DFT results

Within PBE, baddeleyite-type TaNO is found to have a theoretical minimum vertical band gap of 2.160 eV. In the lab, it shows a smallest direct gap of 2.67 eV (powder, optical). cubic strontium titanate (Pm-3m) (biaxially strained by -4.5% in the (111) plane, cell otherwise fixed) was studied in HSE06, where its theoretical minimum vertical band gap equals 3.661 eV. As measured, unstrained SrTiO3 (cubic perovskite, Pm-3m) has a smallest direct gap of 3.77 eV (single crystal, 300 K, spectroscopic ellipsometry). Within HSE06, GaInCu₂Se₄ (I-4) is found to have a theoretical minimum vertical band gap of 1.064 eV. Within HSE06, Pb₄As₂S₅Te₂ (R-3m) is found to have a theoretical minimum vertical band gap of 0.579 eV.